Calculated properties

formula; symmetry; case; functional; remark; result; observed
Nb4Mo9N14; P6_3/m; -; r2SCAN; -; net moment 0.00 μB per atom; -
VCuSi; C2/c; -; r2SCAN; -; energy of formation -0.32 eV per atom; -
Cr2GaN MAX phase; -; j: 0.5, double counting: fixed, bands: r2scan, kelvin: 600; r2SCAN+DMFT at 600 K with J = 0.5 eV and a fixed double counting, paramagnetic; -; "paramagnet's gap by DMFT 0.0 eV; paramagnet's largest lasting local moment along one axis by DMFT 0.85 μB; largest instantaneous local moment along one axis by DMFT 2.07 μB"; -
Ca7La2SmLuO9; Cmmm; -; r2SCAN0; 4f moments left out; net moment 0.09 μB per atom; -
Sr4CaSi2; Pnma; -; r2SCAN; -; "density 3.06 g/cm³; energy above competing phases 64 meV/atom; cohesive energy 3.03 eV/atom; states at Fermi level 0.26 per eV per atom"; -
Cr3SiP2; Pnma; -; r2SCAN; -; "largest atomic moment 2.35 μB; magnetisation 0.00 T; size of the spin polarisation at Fermi level 0.00 %; lead of parallel spins over the best other order -118 meV per magnetic atom"; -
Ag2MgSnTe4; I-42m; -; r2SCAN+rVV10; -; "shear modulus 12 GPa; Young's modulus 33 GPa"; -
BiMnO(BO3); Pnma; (101) surface plane; r2SCAN+U; -; surface energy 0.48 J/m²; -
MnVO4; Cm; -; r2SCAN+U; -; "shear modulus 54 GPa; Young's modulus 137 GPa"; -
Li2PtCu; F-43m; -; r2SCAN; -; volume 13.0 Å³ per atom; -
NbMoMnB2 (100); P4/mbm; -; r2SCAN; -; work function 4.10 eV; -
Ni3BiN; Cmcm; -; r2SCAN+rVV10; -; energy of formation 0.01 eV per atom; -
alpha-molybdenum disilicide (103); -; -; PBEsol; -; work function 4.63 eV; MoSi2 (I4/mmm): work function = 4.73 eV
GeNbO4; Pna2_1; -; r2SCAN; -; "density 5.38 g/cm³; energy above competing phases 71 meV/atom; cohesive energy 5.91 eV/atom"; -
Cu2P2O7; P-1; -; r2SCAN+rVV10; -; volume 11.2 Å³ per atom; Cu2P2O7 (C2/m): volume = 10.91 Å³/atom (diffraction)
LaCu5Si; P-1; -; r2SCAN; -; net moment 0.00 μB per atom; -
Zn3PtO5; Pmn2_1; -; r2SCAN; -; "density 7.56 g/cm³; energy above competing phases 24 meV/atom; cohesive energy 4.00 eV/atom"; -
La2CdIn; Fm-3m; -; r2SCAN; -; net moment 0.21 μB per atom; -
SrMgZr2N4; R-3m; -; r2SCAN; -; "density 5.61 g/cm³; energy above competing phases 28 meV/atom; cohesive energy 5.81 eV/atom"; -
TaVSbTe6; P2_1/m; -; r2SCAN+rVV10; -; "largest atomic moment 2.14 μB; magnetisation 0.00 T; size of the spin polarisation at Fermi level 0.00 %; lead of parallel spins over the best other order -42 meV per magnetic atom"; -
CsBiSe2; C2/c; -; r2SCAN+rVV10; -; bulk modulus 14 GPa; -
WFeSi2; P4/nmm; -; r2SCAN; -; energy of formation -0.10 eV per atom; -
Au2Ir2Te5; C2/m; -; r2SCAN+rVV10; -; "density 10.92 g/cm³; energy above competing phases 68 meV/atom; cohesive energy 4.11 eV/atom; states at Fermi level 0.16 per eV per atom"; -
ZrTiVMn3 (10-12); P-3m1; -; r2SCAN; -; surface energy 2.17 J/m²; -